crystal & symmetry & system & functional & remark & result & experiment \\
\hline
Ta2Nb3C4 & C2/m, no. 12 & neutral antisite Ta on the Nb sublattice (Ta_Nb) (6-fold site), 27 atoms per supercell & GAM & - & DOS within ~0.4 eV of E_F 0.333 states/eV per atom & - \\
Sc8FeCu2 & C2/m & (110) surface, 8.9 Å film & LDA & - & DOS within ~0.2 eV of E_F 1.260 states/eV per atom & - \\
Ag7In & Fm-3m, no. 225 & Al substitutional on In (Al_In), 1 out of 4 & r²SCAN & - & substitution energy E_sub 0.06 eV & - \\
Sb3AsTe3 & C2/m, no. 12 & neutral Li interstitial defect (Li_i), 42 atoms per supercell & r²SCAN & - & DOS within ~0.4 eV of E_F 0.344 states/eV per atom & - \\
Hf2RhZn & - & film with its surfaces parallel to the (110) planes, ca. 9 Å thick, outermost rhodium exchanged for gold & HSEsol & - & vacuum work function 4.56 eV & - \\
(0 1 0) La2NiSb surface & Pnma, no. 62 & 6.7 Å thick layer & r²SCAN & - & DOS within ~0.2 eV of E_F 0.809 states/eV per atom & - \\
(1 1 0) ordered Mg0.5Cd0.5S0.5Se0.5 surface & P4/mmm, no. 123 & 10.9 Å thick layer & HSE06 & - & average nearest-neighbor distance 2.634 Å; separation of the film's two opposite outermost atomic planes 8.778 Å; shortest interatomic distance 2.479 Å & - \\
(0001) TiW3 surface & R-3m, no. 166 & 3.7 Å thick layer & r²SCAN & - & vacuum work function 3.69 eV & - \\
MgY5Sc4 & P4/mmm, no. 123 & - & MACE-MPA-0 (machine-learned potential) & - & ΔE_f 0.03 eV per atom & - \\
stannite-type Cu2ZnSnSe4 & - & - & HSE06 & - & calculated width of the largest electronic gap close to E_F 0.701 eV; calculated HOMO-LUMO energy gap ΔE_HL 0.701 eV & Cu2ZnSnSe4 (tetragonal (kesterite or stannite), I-4): band gap 0.93 eV (300 K, spectroscopic ellipsometry) \\
SrMg2Pd & Cmcm, no. 63 & neutral Sr monovacancy (V_Sr), 32 atoms per supercell & r2SCAN+D3(BJ)-ATM+SOC & - & DOS within ~0.4 eV of E_F 0.507 states/eV per atom & - \\
Li3Hg2In3SeS7 & P1 & - & HLE16 & - & electron band mass 0.37 mₑ & - \\
MgVO3 & Cmcm, no. 63 & Sb substitutional on Mg (Sb_Mg), 1 out of 6 & HSE06 & - & substitution energy E_sub 5.71 eV & - \\
Ru3Co2 & P-3m1, no. 164 & - & HSE06 & - & magnetic moment per atom 0.97 μB/atom & - \\
La2Ag2O5 & C2/m, no. 12 & Hg substitutional on Ag (Hg_Ag), 1 out of 8 & PBEsol & - & DOS within ~0.4 eV of E_F 0.190 states/eV per atom & - \\
HfTa2Se6 & C2/m & sheet, 2 layers & r²SCAN & - & vacuum work function 4.98 eV & - \\
ScInLa2Se6 & Pm, no. 6 & - & OFR2 & doubtful: it includes the strain energy of another functional's geometry & ΔE_f -1.62 eV per atom & - \\
VMo3N4 & P-6m2, no. 187 & neutral H interstitial defect (H_i), 32-atom cell, μ_i = μ_i(pure element) & r2SCAN-L & doubtful: it includes the strain energy of another functional's geometry & defect formation enthalpy ΔH_f 1.14 eV & - \\
Co3PtAl4 & P4/mmm, no. 123 & Ir substitutional on Co (Ir_Co) (site 3 of 3), 1 out of 12 & HSE06 & - & DOS within ~0.4 eV of E_F 0.237 states/eV per atom & - \\
Sr2NiTaO6 & I4/m & - & HISS & - & largest local spin magnetic moment μ_spin 0.924 Bohr magnetons & - \\
NiCu2Si & I-4m2, no. 119 & neutral Ni monovacancy (V_Ni), 32 atoms per supercell & PBEsol & - & DOS within ~0.4 eV of E_F 0.408 states/eV per atom & - \\
Pt6AuSn & P4/mmm, no. 123 & neutral B interstitial defect (B_i), 32 atoms per supercell & r²SCAN & - & DOS within ~0.4 eV of E_F 0.766 states/eV per atom & - \\
CaLa2CoO6 & R-3, no. 148 & - & r2SCAN+rVV10 & - & DOS within ~0.4 eV of E_F 0.329 states/eV per atom; spin polarization near E_F -98.20 %; largest local spin magnetic moment μ_spin 0.794 Bohr magnetons & - \\
(1 0 1) Rh3Si surface & I4/mcm, no. 140 & 8.6 Å thick layer & PBEsol & - & surface energy γ 2.28 J/m^2 & - \\
(1 0 1) BaMn2Bi2 surface & I4/mmm, no. 139 & 12.9 Å thick layer & HSE06 & not the ground state & calculated bandgap energy 0.00 eV & - \\
(1 0 0) MnNi4Ge surface & C2/m, no. 12 & 11.2 Å thick layer & HSEsol & - & calculated bandgap energy 0.00 eV & - \\
hexagonal GeSb4Te7 & - & Rh substitutional on Sb (Rh_Sb) (site 1 of 2), 1 out of 12 & r2SCAN+rVV10 & - & lattice parameter along the a axis 4.245 Å; c 23.74 Å; avg. dopant–NN distance (6 neighbors) 2.727 Å; volume change per atom -1.813 % & - \\
MnCr2WO8 & Cmmm, no. 65 & neutral Cr monovacancy (V_Cr), 24 atoms per supercell & HSE06 & not the ground state & DOS within ~0.4 eV of E_F 0.005 states/eV per atom; net μ_spin per cell 12 Bohr magnetons; largest local spin magnetic moment μ_spin 2.852 Bohr magnetons & - \\
HfZrCN & P3m1, no. 156 & - & PBEsol & without LO-TO splitting & maximum zone-center phonon frequency (no LO-TO splitting) 692 cm^-1 & - \\
V5Mo4Rh & P4/mmm, no. 123 & - & MACE-MPA-0 (machine-learned potential) & - & lowest zone-center optical phonon frequency (negative if imaginary) 51.86 cm^-1 & - \\
(0 1 0) InBNP surface & Cm, no. 8 & 7.5 Å thick layer & LDA & - & ionization potential (IP) 4.83 eV & - \\
ordered CoSi0.5Ge0.5 & Cm, no. 8 & - & PET-OMat-S (machine-learned potential) & - & enthalpy of mixing ΔH_mix from the C2/m end members CoGe and CoSi 18.61 meV/atom & - \\